Calculations on zinc oxide (space group #136) with PBE+D4 (remark: without LO-TO splitting) yield a highest Γ-point phonon frequency of 563 1/cm. When ZnO (P63mc) is measured, the highest zone-centre phonon is 552 cm⁻¹ (the silent B1 mode, at 10 K, by inelastic neutron scattering, on a single crystal).

With PBE, we obtain for Al5 Bi2 In3 P2 Sb4 (space group #8) a formation energy of -0.11 eV atom⁻¹.

Calculations on Mg2HgTe3 (space group Imm2) with PET-OMat-S (machine-learned potential) yield a K0 of 35 GPa.

With PET-OMat-S (machine-learned potential), we obtain for C1 Si1 Ta1 (space group #153) (remark: without LO-TO splitting) a highest Γ-point phonon frequency of 508 1/cm.

Calculations on Ga3 In1 Sb4 (space group #38) with r2SCAN yield a largest In–ligand distance in the first coordination shell of 2.791 Å.

With PBEsol+D3(BJ), we obtain for AuCuSb (space group Pmm2) (-1.5% biaxial strain in the (001) plane) an average DOS within approximately ±0.2 eV of the Fermi level of 0.376 states/eV per atom.

With PBE+D3(BJ), we obtain for 3R-indium monoselenide (+3% uniaxial strain parallel to [0001]) a unit-cell edge length a of 4.022 Å, a unit-cell parameter c of 25.65 Å, a theoretical density of 5.372 g/cm3, a mean nearest-neighbour distance of 2.661 Å, a minimum first-shell distance around Se of 2.661 Å and a largest Se–ligand distance in the first coordination shell of 2.662 Å. When unstrained InSe (rhombohedral, R3m) is measured, the density is 5.59 g/cm³. When unstrained InSe (γ-3R, R3m) is measured, a = 4, c = 24.946 Å (single crystal).

With PBE+D3(BJ), we obtain for Nb1 S2 Se2 Ta1 (space group #156) a theoretical density of 6.844 g/cm3, a mean nearest-neighbour distance of 2.507 Å, a unit-cell edge length a of 3.365 Å, a unit-cell parameter c of 12.27 Å and an avg. NN distance at the Nb site (6 neighbors) of 2.529 Å.

Calculations on C1 Ge3 Si3 Sn1 (space group #8) ((001) biaxial strain, ε = +1.5%) with PET-MAD-S 1.6 (machine-learned potential) yield a strain energy per atom of 4.517 meV/atom and a mean in-plane stress σ∥ (positive = tensile) of 2.437 GPa.

Calculations on In3Ga2N5 (space group C2/m) with PBEsol yield a volume of 11.4 Å^3/atom.

Calculations on ZrS2 (space group P42/nmc) with PBE+D3(BJ) yield a total energy with respect to the Fm3̄m structure of -54.83 meV/atom.

With PBEsol, we obtain for Hg2SeTe (space group P-4m2) a formation energy of -0.16 eV atom⁻¹.

With MACE-MPA-0 (machine-learned potential), we obtain for Cu1 O3 Ta1 (space group #63) a volume of 16.8 Å^3/atom.

With WC, we obtain for a sheet of WSeTe (+1% biaxial strain in its plane) a conduction-band effective mass of 0.36 mₑ.

Calculations on C1 La3 Tl1 (space group #221) with PBEsol yield a K0 of 61 GPa.

With LDA, we obtain for antiperovskite Sc₃BPb an average DOS within approximately ±0.2 eV of the Fermi level of 0.280 states/eV per atom.

Calculations on Li1 P1 Te2 (space group #160) with PET-MAD-S 1.6 (machine-learned potential) yield a frequency of the lowest Γ-point optical mode (negative values denote imaginary frequencies) of 38.53 1/cm.

Calculations on Cu1 Ir1 (space group #187) with LDA (remark: without LO-TO splitting) yield a highest Γ-point phonon frequency of 256 1/cm.

Calculations on Al1 Fe1 La2 O6 (space group #123) (under 20 GPa) with PBEsol (remark: doubtful) yield a largest atomic spin magnetic moment of 1.931 μB.

With PET-OMat-S (machine-learned potential), we obtain for Co3 Fe1 Mn1 Pd3 (space group #38) a volume of 13.2 Å^3/atom.

Calculations on Al1 In1 P1 Sb1 (space group #25) ((001) biaxial strain, ε = -2%) with GW (G₀W₀@PBE) yield a calculated minimum direct band gap of 0.641 eV.

Calculations on TiSiO4 (space group P321) with PBEsol yield a hole conductivity effective mass (directional harmonic mean) of 1.542 mₑ.

With LDA, we obtain for As1 In4 N1 Sb2 (space group #160) a unit-cell edge length a of 4.193 Å, a unit-cell parameter c of 42.58 Å, a theoretical density of 6.083 g/cm3 and a mean nearest-neighbour distance of 2.492 Å.

With PBE, we obtain for Sb2 Ta3 Zr3 (space group #25) an average DOS within approximately ±0.2 eV of the Fermi level of 1.178 states/eV per atom.